1. Sr2CaAu (Amm2): PET-OMat-S (machine-learned potential) volume 40.5 A^3/atom
2. manganese monotelluride (Cmc2₁), uniaxial strain ∥ [100]: +1.6%: MACE-MPA-0 (machine-learned potential) (remark: doubtful) strain energy 0.811 meV/atom, uniaxial stress (+ tensile, − compressive) 0.495 GPa
3. MgLi₂SiTe₄ (I4̄2m), uniaxial strain ∥ [100]: -2%: r2SCAN0 calculated E_gap 3.07 eV
4. α-quartz silicon(IV) oxide, +4.5% [11̄00]/[0001] shear strain: DFT-r2SCAN strain energy 4.927 meV/atom, shearing stress 2.830 GPa
5. YCuO₃ (R3̄c): HSEsol calculated E_gap 0.00 eV
6. magnesium boronitride (P4/mmm): TPSS volume 10.8 A^3/atom; vs observed: Mg3BN3 (P63/mmc): volume 12.46 Å³/atom (diffraction)
7. Hg₆SeS₅ (P1): MACE-MPA-0+D3(BJ) (machine-learned potential) Voigt–Reuss–Hill shear modulus 14.45 GPa, E_VRH 36.52 GPa, highest Γ-point phonon frequency of the simulation cell 326.7 cm^-1, enthalpy of mixing ΔH_mix from the P3221 end members HgSe and HgS 1.879 meV/atom, Poisson's ratio (Voigt–Reuss–Hill average) 0.264, polycrystalline longitudinal sound velocity 2.345 km/s
8. ordered Sn₀.₄Si₀.₅Ge₀.₁ (Imm2): SevenNet-l3i5 (machine-learned potential) bulk modulus B 59 GPa